First-principles data

When Ga<sub>4</sub>AlAs<sub>3</sub>Sb<sub>2</sub> (space group #44) (pressure: 0.5 GPa) is calculated with HSE, the maximum first-shell bond length around aluminum is 2.479 Å and the dilatation ΔV/V is -0.708 %.
We ran r²SCAN on Ba<sub>2</sub>AgAuIn (space group #44) (+1.2% [010] uniaxial strain) and found that its density of electronic states g(E) within roughly 0.2 eV on either side of the Fermi level is 0.653 states/eV per atom, its strain energy E<sub>s</sub> is 0.441 meV per atom and its uniaxial stress (tension positive) is 0.437 GPa.
We ran DFT-LDA on ZrAu<sub>6</sub>Al (space group #123) (remark: doubtful: it includes the strain energy of another functional's geometry) and found that its formation energy is -0.26 eV per atom.
We ran r²SCAN on Cd<sub>2</sub>Si<sub>2</sub>Sb<sub>3</sub>P (space group #5) and found that its hole effective mass (harmonic mean over directions) is 0.136 mₑ.
When Ba<sub>4</sub>SbTe<sub>2</sub>Br (space group #139) is calculated with r²SCAN (remark: doubtful), the electron effective mass is 0.38 mₑ.
We ran vdW-DF on Hg3Mn3Se2Te4 (space group P3m1) and found that its net magnetization is 1.24 Bohr magnetons per atom.
We ran r²SCAN on CdCuTiSe<sub>4</sub> (space group #82) and found that its calculated band gap is 0.00 eV.
When C<sub>11</sub>H<sub>15</sub>AgCl<sub>2</sub>N<sub>2</sub>O<sub>2</sub> (space group #1) is calculated with MACE-MPA-0+D3(BJ) (machine-learned potential), the formation energy is -0.33 eV per atom.
When CuBr (F-43m) is measured, the bulk modulus is 38.7 GPa. When γ-CuBr (space group F-43m) is calculated with GGA-PBEsol, the bulk elastic modulus is 54 GPa.
We ran r²SCAN on Zn<sub>2</sub>SiTe<sub>4</sub> (space group #121) and found that its elastic modulus C<sub>33</sub> is 50.50 GPa, its elastic modulus C<sub>44</sub> is 31.17 GPa, its Poisson's ratio from the Hill-averaged bulk and shear moduli is 0.248, its longitudinal sound speed in the polycrystalline material is 3.405 km s⁻¹, its shear sound speed (polycrystalline) is 1.970 km s⁻¹ and its Debye temperature derived from elastic moduli is 208.9 K.
When Ta<sub>6</sub>AgAu (space group #200) is calculated with PET-MAD-S 1.6 (machine-learned potential), the volume is 17.8 Å3/atom.
When SrMg<sub>2</sub>As<sub>2</sub>O<sub>8</sub> (space group #148) is calculated with HSE06+BSE, the binding energy of the first direct exciton is 1.103 eV, the energy of the lowest optically active exciton is 4.488 eV and the refractive index at 589 nm including excitonic effects is 1.787.
We ran r²SCAN on MnPd4Cu3Ni (space group Fmm2) (at 2 GPa) and found that its density of electronic states g(E) within roughly 0.2 eV on either side of the Fermi level is 0.450 states/eV per atom, its spin polarization near E<sub>F</sub> is -35.43 % and its max. atomic spin moment m<sub>s</sub> is 3.998 μB.
When NbIr<sub>2</sub> (space group #12) (lattice parameters set to CrIr<sub>2</sub> values) is calculated with DFT-LDA, the density of electronic states g(E) within roughly 0.2 eV on either side of the Fermi level is 0.813 states/eV per atom.
We ran r2SCAN+SOC on Ta4Ru2NiAl9 (space group P4mm) (-1.5% biaxial strain in the (001) plane) and found that its density of electronic states g(E) within roughly 0.4 eV on either side of the Fermi level is 0.618 states/eV per atom, its strain energy E<sub>s</sub> is 4.055 meV per atom and its mean in-plane stress σ<sub>∥</sub> (positive = tensile) is -2.946 GPa.
We ran DFT-LDA on Hf4AlC2As (space group P-6m2) and found that its density of electronic states g(E) within roughly 0.2 eV on either side of the Fermi level is 0.441 states/eV per atom.
When MgCdGe (space group F-43m) (+1.5% uniaxial strain along [111]) is calculated with r2SCAN+D3(BJ)-ATM+SOC, the volume is 21.8 Å3/atom.
In the lab, C9H4Cl3IO (P-1) shows a = 4.266, b = 10.494, c = 13.381 Å (single crystal, 296 K, single-crystal X-ray diffraction, on the paper's own axes). We ran r2SCAN+D3(BJ) on C<sub>9</sub>H<sub>4</sub>Cl<sub>3</sub>IO (space group #2) (pressure: 1.5 GPa) and found that its a is 3.973 Å, its b-axis length is 10.01 Å, its length of lattice vector c is 12.88 Å, its ρ is 2.464 g/cm³, its average nearest-neighbor distance is 1.333 Å and its smallest first-neighbour distance of chlorine is 1.716 Å.
We ran r²SCAN on HfTi<sub>5</sub>Sn<sub>4</sub> (space group #83) (under biaxial strain of +1.5% in the (001) plane, other dimensions fixed) and found that its density of electronic states g(E) within roughly 0.2 eV on either side of the Fermi level is 0.870 states/eV per atom, its strain energy E<sub>s</sub> is 7.052 meV per atom and its mean in-plane stress σ<sub>∥</sub> (positive = tensile) is 3.982 GPa.
We ran PET-OMat-S (machine-learned potential) on In<sub>6</sub>Al<sub>2</sub>N<sub>3</sub>As<sub>5</sub> (space group #160) and found that its frequency of the lowest Γ-point optical mode (negative values denote imaginary frequencies) is 15.06 1/cm.
When V<sub>10</sub>Fe (space group #12) is calculated with r²SCAN, the volume is 12.9 Å3/atom.
When C4H4O2 (space group P21) (+3% biaxial strain in the (001) plane, other dimensions held) is calculated with evGW@r2SCAN, the calculated band gap is 8.19 eV.
When SrMg<sub>5</sub>Te<sub>6</sub> (space group #12) is calculated with r²SCAN, the calculated min. direct gap is 1.860 eV.
We ran SevenNet-l3i5 (machine-learned potential) on Mo<sub>4</sub>WAl (space group #12) and found that its volume is 15.8 Å3/atom.